Compound, Symmetry, System, Theory, Remark, Result, observed
WMoS4, "Cm, monoclinic", "two-dimensional structure, 1L", PET-OMat-S+D3(BJ) (machine-learned potential), -, heat of formation -0.9 eV atom⁻¹, -
(010) HfSiO4 surface, "Cmmm, orthorhombic", 9.8-Å-thick slab, r2SCANh, -, calculated band gap 2.5 eV, bulk HfSiO4 (amorphous): band gap 6.0 eV
WMo2, -, "(010) film, about 9 Å thick ({110} on the underlying cubic axes), with Re for the outermost Mo", PBEsol, -, electron work function 5.0 eV, -
(100) Ni3Fe surface, "Pmmn, orthorhombic", 4.0-Å-thick slab, PBEsol, -, DOS within ~0.2 eV of EF 1.270 states/eV per atom; spin polarisation near the Fermi level -69.11 %; maximum local spin moment 2.864 μ_B, -
ZrN, -, "thin (10-10)-oriented layer, ~8 Å thick, outermost Zr replaced by Ta", PBEsol, -, DOS within ~0.2 eV of EF 0.330 states/eV per atom, -
In5AlSb6, "Pm, monoclinic", -, PBEsol, doubtful: it includes the strain energy of another functional's geometry, heat of formation -0.1 eV atom⁻¹, -
Ba2Sb, "I4/mmm, tetragonal", -, PBE, -, volume 44 Å³/atom, -
TiSnSe4, "P2/m, monoclinic", -, PET-OMat-S (machine-learned potential), doubtful: it includes the strain energy of another functional's geometry, heat of formation -0.7 eV atom⁻¹, -
ZrRuSi, "P-62m, hexagonal", -, r²SCAN, doubtful, DOS within ~0.4 eV of EF 0.422 states/eV per atom, -
α-Ga2O3, R-3c, -, PBEsol, -, static dielectric constant κ 15, "Ga2O3 (alpha, corundum, R-3c): static permittivity 18.01 (film, along c, 300 K, infrared ellipsometry with LST relation)"
HfZrO4, "I4_1/a, tetragonal", -, PBEsol, -, cell length a 5.054 Å; unit-cell parameter c 10.31 Å; mass density 8.421 g/cm3; average nearest-neighbor distance 2.064 Å; Hf–neighbour distance averaged over the 4 closest atoms 2.084 Å, -
Zr2IrAuSn2, "R3m, rhombohedral", "substitutional Fe impurity at the Ir site (Fe_Ir), substitution level 1/4", PBEsol, -, substitutional energy 1.7 eV, -